Calculated properties

Calculations on trigonal ScAlTeO6 (space group P312, #149) (temperature: 300) with DFT (r2SCAN) yield a highest principal lattice thermal conductivity (LTC) at 300 K from an r2SCAN phonon BTE calculation of 15.99 W/(m·K), a mean κ_lat at 300 K with no phonon–isotope scattering (r2SCAN phonon BTE) of 14.76 W/(m·K), a proportion of heat-carrying phonon scattering due to four-phonon interactions in an r2SCAN BTE calculation at 300 K of 2.0 %, a thermal-conductivity-weighted median phonon mean free path at 300 K from r2SCAN BTE calculations of 51.0 nm, a κph,a (300 K, r2SCAN BTE) of 15.99 W/(m·K) and a b-axis lattice thermal conductivity at 300 K from the Boltzmann transport equation with r2SCAN of 15.99 W/(m·K).

With hybrid DFT (HSE06), we obtain for tetragonal MgBe3SiN4 (space group P4_2/m, #84) a calculated smallest direct gap of 5.63 eV, a density ρ of 3.08 g/cm3 and an E_hull (compound itself excluded from the hull) of 148 meV per atom.

With DFT (r2SCAN), we obtain for hexagonal MoRuB4 (space group P-6m2, #187) an E_f of -0.32 eV per atom.

With r2SCAN+D4, we obtain for monoclinic Hg2S2O7 (space group C2, #5) a net magnetization of 0.00 μ_B/atom.

Calculations on triclinic CaAgCdO3 (space group P-1, #2) with r2SCAN with independent particles and HSE06's gap yield a polarization-dependent absorption edge shift of 0.48 eV, a high-frequency dielectric constant ε∞ in the independent-particle approximation of 14.11, a theoretical maximum solar cell efficiency for a film 30 nm thick of 15.2 % and an α at λ = 589 nm of 25.18 per μm.

Calculations on monoclinic (NO)2(B2F7)(BF4) (space group C2, #5) with r2SCAN+rVV10 yield an E_f of -2.27 eV per atom.

With DFT (r2SCAN), we obtain for rhombohedral GaRh3O6 (space group R-3, #148) a calculated E_gap of 1.51 eV.

Calculations on FeVO4 (space group C2/m) with HSE06, on the structure from r2SCAN+U, of the electrons alone, at long wavelengths yield a refractive index of 2.350 and an optical birefringence of 0.278.

With r2SCAN+rVV10, we obtain for a hexagonal AcHgIn(20-23) slab (space group P6_3mc, #186) a surface energy γ of 1.07 J m-2.

With DFT (PBEsol), we obtain for tetragonal Y5Co2Bi (space group I4/mcm, #140) a density ρ of 6.70 g/cm3 and a N(EF) of 1.15 per eV per atom.

With hybrid DFT (HSE06), we obtain for Sr3V2O8 (space group R-3m) a volume per atom of 14.1 Å3/atom. Experimentally, Sr3V2O8 (R-3m) has a volume of 14.10 Å³/atom (diffraction).

Calculations on orthorhombic Cs2AgInAs2 (space group Ibam, #72) (temperature: 300) with Boltzmann equation in PET-MAD, on a structure that the potential relaxed and DFT didn't yield an average phonon broadening relative to mode frequency at 300 K from the BTE with a machine-learning force field of 25.10 %.

With r2SCAN+U, we obtain for monoclinic TiNbO4 (space group C2/c, #15) an E_f of -3.05 eV per atom.

Calculations on orthorhombic nitrosonium tetrafluoroborate (space group P2_12_12_1, #19) with r2SCAN+rVV10 yield an E_f of -2.07 eV per atom.

Calculations on tetragonal ZnTi4N5 (space group I4/m, #87) with DFT (r2SCAN) yield an optical transmission window width above the lowest-energy plasmon of 0.00 eV, a width of the photon-energy range with indefinite permittivity of 0.00 eV, a C* (CIE L*C*h) of 22, a lightness L* of 56, an a* value of 22 and a color coordinate b* of 1.

With Boltzmann equation in PET-MAD, on a structure that the potential relaxed and DFT didn't, we obtain for YGe4Si4O (space group R-3m) (temperature: 300) an average phonon thermal conductivity at 300 K from Boltzmann transport with an ML potential of 17.55 W/(m·K), a largest eigenvalue of the κl tensor at 300 K (MLIP + BTE) of 22.90 W/(m·K), a lowest directional lattice thermal conductivity at 300 K from the Boltzmann transport equation with a machine-learning interatomic potential of 6.85 W/(m·K), a ratio of maximum to minimum directional lattice thermal conductivity at 300 K from the Boltzmann transport equation with a machine learning interatomic potential of 3.34, a κL,avg (300 K, isotopically pure, BTE, MLIP) of 19.47 W/(m·K) and an average phonon broadening relative to mode frequency at 300 K from the BTE with a machine-learning force field of 0.64 %.